Simulation summary

Task: estimate the DFT (LDA) result for tetragonal Mn2Ni3Cu in P4/mmm, tetragonal.
Answer: mean density of states in a window of roughly ±0.4 eV centred on EF 1.034 states/eV per atom and largest atomic spin magnetic moment 2.393 μB

Task: estimate the r2SCAN+D3(BJ)-ATM result for Zr3TiO8 in P-43m (+1.6% biaxial strain in the (001) plane).
Answer: total energy per atom referenced to zero strain 7.352 meV/atom and average of the two in-plane principal stresses (tension taken as positive) 6.620 GPa

Task: estimate the SevenNet-l3i5 (machine-learned potential) result for tetragonal PdAuIn2 in P4/mmm, tetragonal (pressurized to 15 GPa) (remark: doubtful: it relaxed to a cell whose proportions differ from the given one's by over 8%; without LO-TO splitting).
Answer: top zone-centre optical mode 158 1/cm

Task: estimate the SevenNet-0 (machine-learned potential) result for tetragonal Ba2V2Se2OF2 in I4/mmm, tetragonal (+0.75% uniaxial strain parallel to [100]) (remark: not the ground state).
Answer: wavenumber of the lowest-lying optical phonon at the Brillouin zone centre (negative if imaginary) -191.6 1/cm

Q: What does DFT-HSE06 give for orthorhombic TaNb2N5 in Cmc2_1, orthorhombic?
A: The E_f is -1.01 eV/atom.

Q: What does DFT-PBEsol give for tetragonal IrIn6 in P4/mmm, tetragonal (+1.5% isotropic strain within the (110) plane)?
A: The V/N is 23.7 Å³/atom.

Task: estimate the vdW-DF-C09 result for trigonal CsKPbF6 in P3m1, trigonal.
Answer: E_f -2.70 eV/atom

Q: What does DFT-HSE06 give for monoclinic Au2Ga2SeTe3 in C2, monoclinic?
A: The computed band gap is 0.24 eV.

Task: estimate the SevenNet-0 (machine-learned potential) result for monoclinic YScAg4 in C2/m, monoclinic (+1% isotropic strain within the (010) plane).
Answer: wavenumber of the lowest-lying optical phonon at the Brillouin zone centre (negative if imaginary) 68.14 1/cm

Q: What does SCAN+rVV10 give for tetragonal Al2Co in P4/mmm, tetragonal?
A: The mean density of states in a window of roughly ±0.4 eV centred on EF is 0.411 states/eV per atom.

Q: What does DFT-PBEsol give for monoclinic LaCN2I in P2_1/m, monoclinic?
A: The computed band gap is 2.00 eV.

Task: estimate the DFT-PBEsol result for trigonal SrZn2Ge2 in P-3m1, trigonal.
Answer: ρ0λ along c 23.89 10⁻¹⁶ Ω m²

Task: estimate the PET-MAD-S 1.6 (machine-learned potential) result for monoclinic CuCdAlSe3 in Cm, monoclinic.
Answer: V/N 23.8 Å³/atom

Q: What does r2SCAN+D3(BJ) give for tetragonal Li2ClBr in P-4m2, tetragonal (pressurized to 0.5 GPa) (remark: without LO-TO splitting)?
A: The top zone-centre optical mode is 402 1/cm.

Q: What does optPBE-vdW give for cubic Ca3PbF8 in Pm-3m, cubic?
A: The longitudinal sound speed in the polycrystalline material is 5.220 km s⁻¹, the shear sound speed (polycrystalline) is 2.717 km s⁻¹ and the θD from elastic constants is 367.5 K.

Q: What does PBE0 give for trigonal Al2BP3 in P3m1, trigonal?
A: The computed smallest direct gap is 2.789 eV.

Q: What does HSE06+D3(BJ) give for trigonal W3MoS3Se5 in P3m1, trigonal (-1% isotropic strain within the (0001) plane)?
A: The computed smallest direct gap is 1.504 eV.

Q: What does DFT-PBEsol give for rhombohedral VMo2CrO6 in R3, rhombohedral?
A: The mean density of states in a window of roughly ±0.2 eV centred on EF is 0.452 states/eV per atom, the Voigt–Reuss–Hill shear modulus is 98.08 GPa, the VRH Young's modulus is 263.5 GPa, the elastic stiffness coefficient c11 is 339.1 GPa, the elastic stiffness coefficient c12 is 235.2 GPa and the elastic stiffness coefficient c13 is 221.0 GPa.

Task: estimate the rVV10 result for trigonal IrSF in P3m1, trigonal.
Answer: conduction-band effective mass 1.17 m_0

Q: What does DFT-r2SCAN give for Sn7STe6 in R-3m?
A: The E_f is -0.27 eV/atom.

Q: What does DFT-HSE06 give for triclinic SrAg2SiS3Se in P1, triclinic (remark: without LO-TO splitting)?
A: The top zone-centre optical mode is 522 1/cm.

Q: What does DFT-r2SCAN give for orthorhombic SnPb5SiO8 in Imm2, orthorhombic?
A: The Γ-point frequency of the computational cell's topmost phonon branch is 834.5 1/cm.

Task: estimate the DFT-HSE06 result for tetragonal RuNiCu in P4mm, tetragonal (remark: doubtful: it relaxed to a cell whose proportions differ from the given one's by over 8%).
Answer: mean density of states in a window of roughly ±0.2 eV centred on EF 0.365 states/eV per atom, electron spin polarization in an energy window around EF -27.40 % and largest atomic spin magnetic moment 1.894 μB

Task: estimate the DFT-HSE06 result for LaRhP in I41md (-0.8% uniaxial strain along [110]).
Answer: wavenumber of the lowest-lying optical phonon at the Brillouin zone centre (negative if imaginary) 86.67 1/cm

Task: estimate the mBEEF result for tetragonal MgCd2HgS4 in I-42m, tetragonal.
Answer: V/N 25.0 Å³/atom

Task: estimate the PET-MAD-S 1.6+D3(BJ) (machine-learned potential) result for monoclinic ZnAl2SiN4 in Pm, monoclinic.
Answer: wavenumber of the lowest-lying optical phonon at the Brillouin zone centre (negative if imaginary) 164.6 1/cm

Q: What does DFT-PBEsol give for cubic titanium disulfide (+6.75% [110]/[001] shear strain)?
A: The wavenumber of the lowest-lying optical phonon at the Brillouin zone centre (negative if imaginary) is 47.08 1/cm.

Q: What does SCAN give for trigonal Al3NPAs in P3m1, trigonal (+1% isotropic strain within the (11-20) plane)?
A: The computed band gap is 0.00 eV.

Q: What does MACE-MPA-0 (machine-learned potential) give for tetragonal IrGe in P4/nmm, tetragonal?
A: The wavenumber of the lowest-lying optical phonon at the Brillouin zone centre (negative if imaginary) is 71.51 1/cm.

Q: What does DFT-PBEsol give for tetragonal Pd2PtAg in P4/mmm, tetragonal?
A: The mean density of states in a window of roughly ±0.2 eV centred on EF is 1.458 states/eV per atom, the avg. Fermi velocity vF is 2.556 10⁵ m/s, the Voigt–Reuss–Hill shear modulus is 58.46 GPa, the VRH Young's modulus is 159.4 GPa, the elastic stiffness coefficient c11 is 314.5 GPa and the elastic stiffness coefficient c12 is 109.2 GPa.

Q: What does DFT-HSE06 give for tetragonal Ca3BN3 in P4/mmm, tetragonal?
A: The V/N is 14.7 Å³/atom.
Measurements on it find a volume of 14.78 Å³/atom (diffraction).

Task: estimate the DFT-PBEsol result for B2 iron monosilicide (+2% biaxial (110) strain at constant perpendicular cell length).
Answer: wavenumber of the lowest-lying optical phonon at the Brillouin zone centre (negative if imaginary) 269.2 1/cm